Calculated properties

1. Sn3Se2Te (space group P-3m1): DFT (PBEsol) ΔE$_{f}$ -0.39 eV per atom
2. LuAsO$_{3}$ (space group R$\bar{3}$c): HSE06@PBE calculated minimum direct band gap 1.133 eV
3. RuW2MoC4 (space group Pmm2): DFT (PBE) mean density of states in a window of roughly ±0.2 eV centred on E$_{F}$ 0.391 states/eV per atom
4. layered CoLiO2, -1.5% biaxial strain in the (0001) plane: RPBE atomic volume 8.3 Å^3/atom; vs measured: unstrained CoLiO2 (R-3m): volume 8.06 Å³/atom (diffraction)